1. ordered Sn0.5Ge0.5S0.5Te0.5 in No. 160: HSE06@PBE theoretical smallest direct gap 0.272 eV
2. SnSb2Te4 in No. 166: HSE06 hybrid DFT theoretical smallest direct gap 0.282 eV
3. Ga3As2Sb in C2, (100) surface, 6.2 Å film: HSE06@PBE theoretical smallest direct gap 0.649 eV
4. In3GaSe3S in Cm: r2SCAN+D4 theoretical smallest direct gap 0.950 eV
5. (010) LaAsTe surface in No. 62, 4.1 Å thin film: DFT (PBEsol) theoretical smallest direct gap 0.491 eV
6. (11-20) HfSiC2 surface in No. 160, 6.6 Å thin film: HSE06@PBE theoretical smallest direct gap 1.697 eV
7. trigonal GST124, nanosheet, 2-layer: r2SCAN meta-GGA theoretical smallest direct gap 0.425 eV
8. (010) SnSi2 surface in No. 44, slab thickness 6.2 Å, H-passivated: DFT (PBEsol) theoretical smallest direct gap 1.020 eV
9. ordered Zr0.5Ti0.5O2, (100) slab, ≈10 Å thick, O → S substitution at the outermost O sites: DFT (PBEsol) theoretical smallest direct gap 2.353 eV
10. (0001) corundum-type indium(III) oxide surface in No. 167, 7.3 Å thin film: HSE06@PBE theoretical smallest direct gap 2.961 eV [measured: bulk In2O3 (cubic bixbyite, Ia-3): band gap 2.9 eV]
11. RbInBr4 in No. 14: r2SCAN meta-GGA theoretical smallest direct gap 2.510 eV
12. (100) matlockite-type barium hydride chloride surface, 6.6 Å thin film: DFT (PBE) theoretical smallest direct gap 3.567 eV
13. α-quartz silicon dioxide in No. 154: HSE06@PBE theoretical smallest direct gap 7.834 eV [measured: SiO2 (P42/mnm): optical gap 8.75 eV (single crystal, 290 K, optical absorption threshold)]
14. ordered Cd0.5Zn0.5S in No. 160: HSE06@PBE theoretical smallest direct gap 2.234 eV
15. (010) ordered GaP0.25As0.25Sb0.5 surface in No. 8, 8.3 Å thin film: RPBE theoretical smallest direct gap 1.387 eV
16. (100) ordered ZnSe0.5S0.5 surface in No. 31, 5.8 Å thin film: DFT (PBE) theoretical smallest direct gap 2.971 eV
17. SiGe in I-4m2: HSE06 hybrid DFT theoretical smallest direct gap 1.161 eV
18. HfPtSSe3 in No. 6, nanosheet, 1L nanosheet: DFT-LDA theoretical smallest direct gap 0.685 eV
19. boron nitride in No. 42, nanosheet, 2-layer: DFT (PBE) theoretical smallest direct gap 4.364 eV [measured: BN (hexagonal (layered), P63/mmc): smallest direct gap 6.42 eV (film, 300 K, photocurrent excitation spectroscopy)]
20. ferroelectric LiTaO3 in R3c, (11-20) surface, 5.1 Å film: WC theoretical smallest direct gap 3.837 eV [measured: bulk LiTaO3 (R3c): smallest direct gap 4.9 eV (298 K)]
21. (100) rutile germania surface in No. 136, 6.6 Å thin film: HSE06@PBE theoretical smallest direct gap 4.331 eV [measured: bulk GeO2 (rutile, P42/mnm): band gap 4.6 eV]
22. (001) ordered Mg0.6Zn0.4O surface in No. 71, 15.0 Å thin film: PBE0@PBE theoretical smallest direct gap 3.768 eV
23. Hg2GeO4 in No. 70, nanosheet, 2-layer: PBE+D3(BJ) theoretical smallest direct gap 2.549 eV
24. (11-20) In2GaPAs2 surface in No. 156, 4.2 Å thin film: DFT (PBEsol) theoretical smallest direct gap 1.767 eV
25. InI, (010) film, about 12 Å thick, with Tl for the outermost In: r2SCAN meta-GGA theoretical smallest direct gap 1.778 eV
26. (110) ordered Zn0.5Cd0.5Te surface in No. 122, 4.5 Å thin film: DFT (PBEsol) theoretical smallest direct gap 2.151 eV
27. Sn3S2Se4 in No. 8, nanosheet, 1L nanosheet: HSE06@PBE theoretical smallest direct gap 1.485 eV
28. (010) KAgO2 surface in No. 14, 7.4 Å thin film: DFT (PBEsol) theoretical smallest direct gap 0.320 eV
29. (11-20) ordered Sn0.5Si1.5GeC surface in No. 156, 7.3 Å thin film: DFT (PBE) (remark: doubtful: the gap is so narrow that the bands may be crossed or inverted) theoretical smallest direct gap 0.252 eV
30. (001) ordered Ge0.25Si0.75 surface in No. 12, slab thickness 6.7 Å, H-passivated: HSE06@PBE theoretical smallest direct gap 2.590 eV
31. (110) 3C-silicon carbide surface in No. 216, slab thickness 10.8 Å, H-passivated: PBEsol+D3(BJ) theoretical smallest direct gap 1.798 eV [measured: bulk SiC (cubic, F-43m): smallest direct gap 6.0 eV (300 K)]
32. zirconium(IV) sulfide in No. 186, nanosheet, 3-layer: DFT (PBE) theoretical smallest direct gap 1.585 eV